Simulation summary

1. Sc2MnAlC [P4/mmm]: PBEsol calculated band gap 0.00 eV
2. K4CdAsP [R3m]: B3PW91 calculated band gap 1.82 eV
3. PTe2TiZr, isolated sheet: LDA calculated band gap 0.00 eV
4. S4TaW [Pm, monoclinic], isolated sheet, 1 layer thick: rev-vdW-DF2 calculated band gap 0.00 eV
5. cubic Ag2O [Pn-3m]: HSEsol calculated band gap 1.19 eV; vs measured: band gap 1.35 eV (approximate)
6. MgTiO3, (0001) film, about 9 Å thick, with Ge for the outermost Mg: HSE03 calculated band gap 3.32 eV
7. Nb2P3Ta [P-6m2, hexagonal], (11-20) surface, 6.7 Å thick film: PBE calculated band gap 0.00 eV
8. InTe (indium(II) telluride) [I4/mcm, tetragonal], (101) surface, 10.8 Å thick film: HSEsol (remark: doubtful: the gap is so narrow that the bands may be crossed or inverted) calculated band gap 0.12 eV; vs measured: bulk InTe (I4/mcm): band gap 0.22 eV (polycrystal, optical absorption)
9. HfZrS2Se2 [C2]: HSE06 calculated band gap 2.45 eV
10. Bi2STe2 [R-3m, rhombohedral], isolated sheet, 1 layer thick: HSE06@PBE calculated band gap 1.53 eV; vs measured: bulk Bi2STe2 (R-3m): band gap 0.22 eV (polycrystal, from the Seebeck coefficient against temperature)
11. ordered Hf0.5Zr0.5 [P-6m2, hexagonal], (11-20) surface, 6.3 Å thick film: PW91 calculated band gap 0.00 eV
12. CdS2SeZn2 [Imm2, orthorhombic], (100) surface, 8.0 Å thick film: HSE06@PBE calculated band gap 2.80 eV
13. PdSi [P213], (001) surface, 9.8 Å film: r²SCAN calculated band gap 0.00 eV; vs measured: bulk PdSi (B31, Pnma): band gap 0 eV (a metal, no gap)
14. SnGe2S5Se, sheet: revPBE calculated band gap 0.92 eV
15. boron subarsenide (B6As): HSE06@PBE calculated band gap 3.42 eV; vs measured: band gap 3.47 eV (0 K, photoluminescence at 8-294 K)
16. ordered ZnS0.75Se0.25 [Cm, monoclinic], (010) surface, 7.7 Å thick film: LDA calculated band gap 2.48 eV
17. β-gallium(III) nitride, (110) surface, 9.5 Å thick film: HSE06@PBE calculated band gap 2.79 eV; vs measured: bulk GaN (cubic, F-43m): band gap 3.3 eV
18. CuScSi [P-62m, hexagonal], (10-10) surface, 16.4 Å thick film: PW91 calculated band gap 0.00 eV
19. beta-tin elemental silicon, (001) surface, 22.4 Å thick film: r²SCAN calculated band gap 0.00 eV; vs measured: bulk Si (phase not stated): band gap 1.12 eV (298 K, indirect, bulk)
20. ordered In1.5Ga0.5O3 [R32, rhombohedral]: PBEsol calculated band gap 1.31 eV
21. Cd3MgO6Zn2 [P3m1, trigonal]: PBE+D3(BJ) calculated band gap 0.36 eV
22. Al3O6Sc [Cm, monoclinic]: HSE03 calculated band gap 5.98 eV
23. rock-salt lead(II) telluride, (001) surface, 9.8 Å thick film: HSE06 calculated band gap 1.30 eV; vs measured: bulk PbTe (rock salt, Fm-3m): band gap 0.19 eV (4 K, earlier experiment)
24. ordered Sc0.75In0.25N [P4/mmm, tetragonal], (110) surface, 9.1 Å thick film: r2SCAN+D3(BJ)-ATM calculated band gap 1.43 eV
25. GeO16Si3Sn4 [Imm2, orthorhombic]: LDA calculated band gap 1.26 eV
26. Ba4InScSe10Y2 [Cm, monoclinic]: HSE06 calculated band gap 2.38 eV
27. Al4AsP2Sb [Pmm2, orthorhombic]: PBEsol0 calculated band gap 1.92 eV
28. F2NaTl [R-3m, rhombohedral]: PBEsol calculated band gap 2.47 eV
29. β-indium(II) selenide: HSE06+D3(BJ)-ATM calculated band gap 1.15 eV; vs measured: band gap 1.34 eV (single crystal, 17 K, optical absorption edge)
30. Ge (germanium), (110) surface, H-terminated 10.2 Å slab: PBE calculated band gap 0.60 eV
31. MoSSe [P-3m1]: PBE+D3(BJ) calculated band gap 0.56 eV; vs measured: MoSSe (P3m1): optical gap 1.68 eV (film, 1 layer, photoluminescence)
32. BNiSi2Ti5 [Amm2, orthorhombic]: MS2 calculated band gap 0.00 eV